Computed values

Calculations on rhombohedral MgCoO2 (R-3m, no. 166) (at 8 GPa) with GGA-PBEsol yield an average volume per atom of 8.8 Å³ per atom.
With GGA-PBE, we obtain for orthorhombic SrHfMn2Ga10 (Pmmm, no. 47) an average volume per atom of 18.0 Å³ per atom.
With GGA-PBE, we obtain for Cd3ZnO4 (P-43m) an average volume per atom of 15.8 Å³ per atom.
Calculations on 2H-copper gallium oxide (P6_3/mmc, no. 194) (-0.5% biaxial strain in the (11-20) plane) with PET-OMAD-S (machine-learned potential) yield an average volume per atom of 10.8 Å³ per atom. As measured, unstrained CuGaO2 (R-3m) has a volume of 11.32 Å³/atom (diffraction).
With GFN1-xTB (tight binding), we obtain for AlB3N4 (Imm2) (at 8 GPa) an average volume per atom of 8.7 Å³ per atom.
Calculations on hexagonal AgCuN (P6_3/mmc, no. 194) (started as P63/mmc) with GGA-PBEsol yield an average volume per atom of 12.5 Å³ per atom.
Calculations on cubic Cd4Se3S (P-43m, no. 215) (+0.5% biaxial strain in the (001) plane) with GGA-PBE yield an average volume per atom of 28.9 Å³ per atom.
With PET-MAD-S 1.6 (machine-learned potential), we obtain for hexagonal MgSiN2 (magnesium silicon nitride) (P-6m2, no. 187) an average volume per atom of 13.4 Å³ per atom.
With AM05, we obtain for LiWO2 (R-3m) an average volume per atom of 9.0 Å³ per atom.
With DFT-LDA, we obtain for tetragonal Sr2CuO2I2 (I4/mmm, no. 139) (-2.4% uniaxial strain along [110]) an average volume per atom of 21.2 Å³ per atom.
Calculations on B-type scandium oxide (C2/m, no. 12) with rigid-ion Morse (force field) yield an average volume per atom of 11.6 Å³ per atom. When Sc2O3 (Ia-3) is measured, the volume is 11.92 Å³/atom (diffraction).
Calculations on cubic Sb (antimony) (Pm-3m, no. 221) (at 2 GPa) with PET-OMat-S (machine-learned potential) yield an average volume per atom of 28.8 Å³ per atom. In experiments on Sb (Pm-3m) at ambient pressure, the volume is 31.55 Å³/atom (diffraction).
Calculations on θ-TaN (P-6m2) with GGA-PBE yield an average volume per atom of 10.9 Å³ per atom. When TaN (P-6m2) is measured, the volume is 10.78 Å³/atom (diffraction).
Calculations on rhombohedral BaCO3 (barium carbonate) (R-3c, no. 167) with PET-MAD-S 1.6 (machine-learned potential) yield an average volume per atom of 17.0 Å³ per atom. As measured, BaCO3 (Pnma) has a volume of 15.23 Å³/atom (298 K, diffraction).
With Stillinger-Weber (force field), we obtain for zinc-blende GaN (F-43m) (+3% biaxial strain in the (001) plane) an average volume per atom of 11.8 Å³ per atom. In experiments on unstrained GaN (P63mc), the volume is 11.52 Å³/atom (diffraction).
Calculations on MnCo3PbSn3 (R3) with MACE-MPA-0 (machine-learned potential) yield an average volume per atom of 17.1 Å³ per atom.
With rigid-ion Morse (force field), we obtain for orthorhombic GeSi3O8 (Immm, no. 71) an average volume per atom of 8.6 Å³ per atom.
With PET-OMAD-S (machine-learned potential), we obtain for rhombohedral ZnSnO3 (zinc metastannate) (R3c, no. 161) (+2% biaxial strain in the (0001) plane) an average volume per atom of 11.5 Å³ per atom.
Calculations on GaB2As3 (P3m1) with r²SCAN yield an average volume per atom of 16.6 Å³ per atom.
Calculations on rhombohedral AgCuPdSn (R3m, no. 160) (at 12 GPa) with GGA-PBEsol yield an average volume per atom of 14.8 Å³ per atom.
With GGA-PBE, we obtain for MoPt2-type VPt2 (Immm, no. 71) an average volume per atom of 14.7 Å³ per atom. In experiments on it, the volume is 14.39 Å³/atom (diffraction).
Calculations on monoclinic PdNi3 (C2/m, no. 12) (+1.6% uniaxial strain along [001]) with MEAM (force field) yield an average volume per atom of 12.1 Å³ per atom.
With GGA-PBEsol, we obtain for hexagonal TaNbN2 (P-6m2, no. 187) an average volume per atom of 10.6 Å³ per atom.
Calculations on tetragonal Sr2HfTiO6 (I4/m, no. 87) with MACE-MPA-0 (machine-learned potential) yield an average volume per atom of 13.1 Å³ per atom.
Calculations on orthorhombic Pb2ZrTiO6 (PZT 50/50) (Amm2, no. 38) (-2.25% biaxial strain in the (001) plane) with MACE-MPA-0 (machine-learned potential) yield an average volume per atom of 15.0 Å³ per atom.
With BLYP+D3, we obtain for tetragonal KAlTe2 (I4/mcm, no. 140) (+2% biaxial strain in the (001) plane) an average volume per atom of 34.9 Å³ per atom.
Calculations on tetragonal Sr2HfZrO6 (P4/mbm, no. 127) with PET-OMAD-S (machine-learned potential) yield an average volume per atom of 13.6 Å³ per atom.
Calculations on rhombohedral MgZn4O5 (R3m, no. 160) with MACE-MPA-0+D3(BJ) (machine-learned potential) yield an average volume per atom of 12.1 Å³ per atom.
Calculations on monoclinic CrI2 (chromium(II) iodide) (P2_1, no. 4) (+3% biaxial strain in the (010) plane) with PET-OMat-S+D3(BJ) (machine-learned potential) yield an average volume per atom of 32.9 Å³ per atom. In experiments on unstrained CrI2 (Cmc21), the volume is 33.43 Å³/atom (diffraction).
With PET-OMAD-S (machine-learned potential), we obtain for hexagonal InGaO3 (P63/mmc) an average volume per atom of 11.6 Å³ per atom. Experiment gives it a volume of 11.42 Å³/atom (diffraction).
Calculations on tetragonal HfTi4N5 (I4/m, no. 87) (-2.4% uniaxial strain along [100]) with PET-OMat-S (machine-learned potential) yield an average volume per atom of 10.0 Å³ per atom.
With r²SCAN, we obtain for Sc4InN5 (I4/m) (-1% biaxial strain in the (001) plane) an average volume per atom of 11.6 Å³ per atom.